Computed values

Calculations on TaNbCo4 [F-43m] with PBEsol yield a mean atomic volume of 12.3 Å3/atom.
With PBE, we obtain for TiNbCo4 [F-43m] (+0.75% biaxial strain in the (001) plane) a mean atomic volume of 12.6 Å3/atom.
With PBEsol, we obtain for InGa<sub>2</sub>As<sub>3</sub> [I-4m2, #119] a mean atomic volume of 24.5 Å3/atom.
With PBEsol, we obtain for Sr<sub>2</sub>TiMnTe<sub>6</sub> [P-3m1, #164] a mean atomic volume of 28.7 Å3/atom.
With PBE, we obtain for WRu<sub>3</sub> [R-3m, #166] a mean atomic volume of 14.6 Å3/atom.
Calculations on TaCo<sub>3</sub> [R-3m, #166] ((0001) biaxial strain, ε = -1.2%) with PET-OMAD-S (machine-learned potential) yield a mean atomic volume of 11.3 Å3/atom. As measured, unstrained TaCo3 (R-3m) has a volume of 12.21 Å³/atom (diffraction).
Calculations on Rb<sub>3</sub>CrBr<sub>6</sub> [I4/mmm, #139] with MACE-MPA-0 (machine-learned potential) yield a mean atomic volume of 41.6 Å3/atom.
With PBE, we obtain for CsCu2Br3 [Cmcm] a mean atomic volume of 32.5 Å3/atom. Experiment gives CsCu2Br3 (Cmcm) a volume of 29.52 Å³/atom (diffraction).
With PBEsol, we obtain for ordered ZnS<sub>0.5</sub>Se<sub>0.5</sub> [R-3m, #166] a mean atomic volume of 17.0 Å3/atom.
With PBEsol, we obtain for Zr3Si3N8 [R3] a mean atomic volume of 11.7 Å3/atom.
Calculations on LiBTe2 [R3m] with PBE yield a mean atomic volume of 23.8 Å3/atom.
Calculations on rhombohedral elemental antimony [R-3m, #166] ((0001) biaxial strain, ε = +2%) with PBEsol yield a mean atomic volume of 30.4 Å3/atom. As measured, unstrained Sb (R-3m) has a volume of 30.20 Å³/atom (diffraction).
With PET-MAD-S 1.6 (machine-learned potential), we obtain for In<sub>3</sub>PAsSb [Imm2, #44] a mean atomic volume of 29.5 Å3/atom.
With PBE, we obtain for antifluorite Mg2Sn [Fm-3m] a mean atomic volume of 26.3 Å3/atom. Measurements on it find a volume of 25.80 Å³/atom (diffraction).
With MACE-MPA-0 (machine-learned potential), we obtain for NaLi<sub>2</sub>Bi<sub>3</sub>S<sub>6</sub> [C2/m, #12] ((010) biaxial strain, ε = +1.5%) a mean atomic volume of 23.2 Å3/atom.
With MACE-MPA-0 (machine-learned potential), we obtain for Au<sub>3</sub>Br<sub>2</sub>I [I4/mmm, #139] (remark: doubtful: it relaxed to a cell whose proportions differ from the given one's by over 8%) a mean atomic volume of 27.0 Å3/atom.
Calculations on PdAg<sub>3</sub>Cu<sub>2</sub>Sn<sub>2</sub> [Pm, #6] with PET-MAD-S 1.6 (machine-learned potential) yield a mean atomic volume of 16.8 Å3/atom.
With GFN1-xTB (tight binding), we obtain for ordered Sn<sub>0.25</sub>Si<sub>0.75</sub>C [P-43m, #215] (+1% [111] uniaxial strain) a mean atomic volume of 11.8 Å3/atom.
Calculations on HfTiO4 [Pmmn] (at 10 GPa) with PBE yield a mean atomic volume of 10.1 Å3/atom.
Calculations on In<sub>2</sub>Ga<sub>3</sub>P<sub>2</sub>As<sub>3</sub> [Imm2, #44] (at 2 GPa) with PET-OMat-S (machine-learned potential) yield a mean atomic volume of 24.0 Å3/atom.
Calculations on zirconium(IV) selenide [P4<sub>2</sub>/nmc, #137] with PET-OMat-S (machine-learned potential) yield a mean atomic volume of 24.6 Å3/atom.
Calculations on elemental selenium [P3<sub>1</sub>21, #152] with r²SCAN+D3(BJ) (remark: doubtful: it relaxed to a cell whose proportions differ from the given one's by over 8%) yield a mean atomic volume of 26.8 Å3/atom. Experimentally, it has a volume of 27.10 Å³/atom (diffraction).
With PET-OMat-S (machine-learned potential), we obtain for CePd2Si2 [I4/mmm, no. 139] (-1.6% biaxial strain in the (001) plane) a mean atomic volume of 17.4 Å3/atom.
With PET-OMat-S+D3(BJ) (machine-learned potential), we obtain for cubic hafnium dioxide a mean atomic volume of 10.7 Å3/atom. Experiment gives it a volume of 11.15 Å³/atom (diffraction).
Calculations on rock-salt potassium iodide (at 8 GPa) with PBE yield a mean atomic volume of 33.0 Å3/atom. As measured, KI (Fm-3m) at ambient pressure has a volume of 43.78 Å³/atom (diffraction).
Calculations on Pb2ZrTiO6 [P4mm] (+0.5% biaxial strain in the (001) plane) with PET-OMAD-S (machine-learned potential) yield a mean atomic volume of 13.4 Å3/atom.
Calculations on CuPt-ordered Ga<sub>0.5</sub>Al<sub>0.5</sub>As (+3% [1-100] uniaxial strain) with GFN1-xTB (tight binding) yield a mean atomic volume of 23.1 Å3/atom.
Calculations on ScCu<sub>2</sub>InO<sub>4</sub> [P2/m, #10] (-3% [100] uniaxial strain) with PBEsol yield a mean atomic volume of 13.0 Å3/atom.
With r2SCAN, we obtain for InAl<sub>2</sub>BAs<sub>4</sub> [P3m1, #156] a mean atomic volume of 22.0 Å3/atom.
Calculations on ReSTe [P-6m2, #187] with PBE+D3(BJ) yield a mean atomic volume of 20.2 Å3/atom. When ReSTe (F-43m) is measured, the volume is 21.11 Å³/atom (296 K, diffraction).
Calculations on Pb<sub>2</sub>HfZrO<sub>6</sub> [R3m, #160] (+0.5% [11-20] uniaxial strain) with PBEsol yield a mean atomic volume of 14.3 Å3/atom.
Calculations on Cu<sub>2</sub>NiO<sub>3</sub> [P4<sub>2</sub>/mmc, #131] (-1.2% [110] uniaxial strain) with PET-MAD-S 1.6 (machine-learned potential) yield a mean atomic volume of 10.3 Å3/atom.